Simulation summary

AlP3 in R-3m, (10-11)-oriented surface, 10.2 Å thin film by HSE06 hybrid DFT => calculated smallest direct gap 1.509 eV
InAl4PSb4 in I-4, (100)-oriented surface, 19.2 Å thin film by HSE06 hybrid DFT => calculated smallest direct gap 1.179 eV
LiSeAsS in Cm, (010)-oriented surface, 13.2 Å thin film by DFT (PBEsol) => calculated smallest direct gap 0.652 eV
monoclinic lead selenate, (001)-oriented surface, 10.5 Å thin film by HSE06 hybrid DFT => calculated smallest direct gap 5.124 eV; vs observed: bulk PbSeO4 (P21/c): band gap 4.3 eV (powder, diffuse reflectance)
GaAl3As2Sb2 in P3m1, (11-20)-oriented surface, 8.3 Å thin film by HSE06 hybrid DFT => calculated smallest direct gap 2.007 eV
Cd2ZnSe3 in Cmc21, (110)-oriented surface, 12.3 Å thin film by HSE12 => calculated smallest direct gap 2.650 eV; vs observed: bulk Cd2ZnSe3 (alloy, P63mc): band gap 1.99 eV (295 K, photoluminescence)
MgScGa in F-43m by GW (G0W0 from r2SCAN) (remark: doubtful: the gap is so narrow that the bands may be crossed or inverted) => calculated smallest direct gap 0.618 eV
TiBr2 in C2/m, sheet, 2 layers by DFT-LDA => calculated smallest direct gap 0.297 eV
ordered K0.4Li0.6Br in C2/m by HISS => calculated smallest direct gap 6.200 eV
Pb4GeTe5 in R-3m, (11-20)-oriented surface, 8.9 Å thin film by optB88-vdW => calculated smallest direct gap 0.897 eV
SnTe in Pnma, sheet, 2 layers by r2SCAN+rVV10 => calculated smallest direct gap 0.624 eV; vs observed: SnTe (ferroelectric distorted rock salt, 1 unit cell thick, Fm-3m): band gap 1.5 eV (few layers, film, 0.63 nm, (001) face, 4.7 K, scanning tunneling spectroscopy)
Sr2Au2PAs in P-6m2, (11-20)-oriented surface, 11.0 Å thin film by sX-LDA => calculated smallest direct gap 0.238 eV
HfPtS3Se in Pm by HSE03 => calculated smallest direct gap 1.615 eV, directionally averaged hole effective mass (harmonic mean) 0.900 m_e
FrLuSe2 in R-3m, (11-20) surface, 6.2 Å film by HSE12s => calculated smallest direct gap 2.250 eV
LiSrBi in Pnma, (100)-oriented surface, 8.1 Å thin film by HSEsol (remark: doubtful: the cells may differ in a second way, such as a distortion that only some of them made, so their differences needn't come from the stated change) => calculated smallest direct gap 0.868 eV
CaPb2Te3, (010)-oriented slab, approx. thickness 10 Å, Zn instead of the outermost Ca by HSE06 hybrid DFT => calculated smallest direct gap 0.777 eV
baddeleyite-type titanium dioxide in P21/c, (010)-oriented surface, 9.7 Å thin film by DFT (PBEsol) => calculated smallest direct gap 1.988 eV; vs observed: bulk TiO2 (anatase, I41/amd): smallest direct gap 3.5 eV
iridium trifluoride in R-3c, (10-10)-oriented surface, 5.7 Å thin film by HSE06 hybrid DFT => calculated smallest direct gap 1.608 eV
cesium tetrachloroaluminate in Pnma, (100)-oriented surface, 17.5 Å thin film by DFT-LDA => calculated smallest direct gap 4.823 eV
ordered Cd0.8Zn0.2O in R3m, (11-20)-oriented surface, 3.5 Å thin film by HISS => calculated smallest direct gap 2.978 eV; vs observed: Cd0.8Zn0.2O (alloy, Fm-3m): optical gap 2.52 eV (film, Optical gap)
α-MgCl2 in R-3m, sheet, 2 layers by HSE06+D3 => calculated smallest direct gap 7.380 eV, directionally averaged hole effective mass (harmonic mean) 6.646 m_e; vs observed: bulk MgCl2 (R-3m): band gap 9.2 eV
Ga4GeSb2Te in I-42m, (100)-oriented surface, 6.0 Å thin film by HISS => calculated smallest direct gap 0.815 eV
SrCo4Ge6 in I-42m, (001)-oriented surface, 8.5 Å thin film by DFT (PBEsol) (remark: doubtful: the gap is so narrow that the bands may be crossed or inverted) => calculated smallest direct gap 0.108 eV
barium oxide in P63/mmc, (10-10)-oriented surface, 7.8 Å thin film by HSEsol => calculated smallest direct gap 2.807 eV; vs observed: bulk BaO (NaCl type, Fm-3m): smallest direct gap 3.98 eV (single crystal, 2 K, direct gap at X point)